DFT results

r2SCAN gives Zr3Cu4Cd (No. 123) a volume of 16.8 Å^3/atom.
r2SCAN+U predicts that ZnNiTcO4 (No. 44) has a calculated electronic band gap of 1.49 eV.
r2SCAN+U+rVV10 predicts that CoMo(OH)6 (No. 4) (remark: the magnetic order is undecided) has a total magnetic moment per atom of 0.07 μ_B/atom.
r2SCAN+rVV10 predicts that lithium hydroxide (LiOH) (No. 9) has a total magnetic moment per atom of 0.00 μ_B/atom.
r2SCAN predicts that Mn2Ga2O7 (No. 227) has an E_form of -1.84 eV/atom.
PBE predicts that BaPt2Be2 (No. 139) has a volume of 19.6 Å^3/atom.
r2SCAN+rVV10 gives AuMo2S4Br (Pmc21) a volume of 21.2 Å^3/atom.
PBE predicts that rhombohedral lanthanum gallate has a total magnetic moment per atom of 0.00 μ_B/atom.
HSE06+D3 gives alpha-Fe2O3 (R-3c) a calculated minimum direct energy gap of 3.43 eV and a mass density of 5.36 g cm⁻³. Experiment gives it a smallest direct gap of 2.58 eV (corundum, photoelectrochemical spectral response) and a density of 5240 kg/m³ (trigonal, 293 K).
r2SCAN+rVV10 gives Rb2Te5 (No. 63) a volume of 38.7 Å^3/atom.
r2SCAN gives Al3BO6 (No. 2) a K_0 of 219 GPa.
r2SCAN+U+rVV10 gives Mn2GeO5 (No. 59) a volume of 11.9 Å^3/atom.
HSE06 predicts that BiCmCl6 (No. 147) has a calculated minimum direct energy gap of 4.76 eV.
r2SCAN+D4 predicts that tetraphosphorus heptoxide (P4O7) (No. 2) has a volume of 14.2 Å^3/atom. As measured, P4O7 (P21/c) has a volume of 15.11 Å³/atom (diffraction).
r2SCAN+rVV10 gives La3BiSe3 (No. 5) a mass density of 7.19 g cm⁻³, an energy above the convex hull of competing phases of 13 meV per atom and a cohesive energy per atom of 5.38 eV/atom.
HSE06 gives Tl4WO5 (No. 4) a calculated minimum direct energy gap of 3.22 eV.